First-principles data

| compound | symmetry | system | experiment | functional | remark | result |
|---|---|---|---|---|---|---|
| GaTe | R-3m | - | GaTe (C2/m): volume 29.94 Å³/atom (diffraction) | rVV10 | - | V/N 32 Å3/atom |
| GaAlBSb3 | Imm2 | - | - | DFT (r2SCAN) | - | V/N 25 Å3/atom |
| chalcopyrite AgAlTe2 | - | point defect Fe_Ag, sublattice concentration 1/8 | - | SCAN+rVV10 | - | total magnetization of the cell 3 μB; highest spin magnetic moment among all atomic sites 2.782 μB |
| BaAu2GaSi | P4/nmm | - | - | DFT (PBEsol) | - | frequency of the lowest Γ-point optical mode (negative values denote imaginary frequencies) 29.84 1/cm |
| LaCuO3 | R-3c | - | - | r²SCAN+D3(BJ)-ATM | - | DOS near E_F (about ±0.4 eV) 0.235 states/eV per atom |
| CdZn2S2Se | R3m | neutral Se vacancy, 24-atom cell | - | DFT (r2SCAN) | - | average outward displacement of the defect's nearest neighbors -0.275 Å; max. displacement of host atoms 0.545 Å |
| BaPbF6 | R-3 | - | - | PET-MAD-S 1.6 (machine-learned potential) | - | elastic tensor component C44 14.61 GPa; polycrystalline Poisson's ratio ν (Hill average) 0.267; polycrystalline longitudinal sound velocity 3.385 km s⁻¹; transverse acoustic velocity v_T in polycrystalline form 1.909 km s⁻¹; Θ_D (elastic) 255.8 K |
| FeNi2 | P-62m | point defect Au_Fe (site 1 of 2), sublattice concentration 1/9 | - | hybrid DFT (HSE06) | doubtful: the cells may be in different spin or electronic states, so their differences needn't come from the stated change | DOS near E_F (about ±0.4 eV) 0.293 states/eV per atom; spin polarisation near the Fermi level -21.97 %; total magnetization of the cell 41.81 μB; highest spin magnetic moment among all atomic sites 3.411 μB |
| Ag2HgBr4 | I-42m | (101) slab, 16.1-Å-thick slab | - | DFT (LDA) | doubtful: it includes the strain energy of another functional's geometry | surface energy σ 0.1 J/m^2 |
| LaPtBN | P4/nmm | (100) slab, 9.5-Å-thick slab | - | DFT (r2SCAN) | - | nearest-neighbor distance averaged over all atoms 1.891 Å; film thickness (nucleus to nucleus) 7.993 Å; closest atom–atom distance 1.398 Å |
| double perovskite Sr2AlTaO6 | Fm-3m | point defect In_Ta, sublattice concentration 1/4 | - | AM05 | doubtful: the moment doesn't fit the electron count, so bands are partly filled on this k-mesh | total magnetization of the cell 1.222 μB; highest spin magnetic moment among all atomic sites 0.091 μB |
| Ti2Ni | I4/mcm | (100) slab, 11.9-Å-thick slab | - | DFT (r2SCAN) | - | WF 3.3 eV |
| L21 Co2FeAl | - | point defect Ir_Co, sublattice concentration 1/16 | - | PBEsol+DMFT | - | maximum PM-phase persistent d-shell moment 2.581 μB; maximum equal-time d-shell moment 2.790 μB |
| YHOSe | P21/m | (100) slab, 10.3-Å-thick slab | - | hybrid DFT (HSE06) | - | computed band gap 3.2 eV |
| In4Se3S | - | sheet | - | PBEsol+D3 | doubtful | electron affinity χ 4.3 eV |
| Hf4Ni4Bi3Sb | Fmm2 | - | - | r²SCAN+D3(BJ) | doubtful: the cell and its end members may not have kept one structure | E_mix (ref. HfNiBi and HfNiSb, both Pmma) -1.619 meV/atom |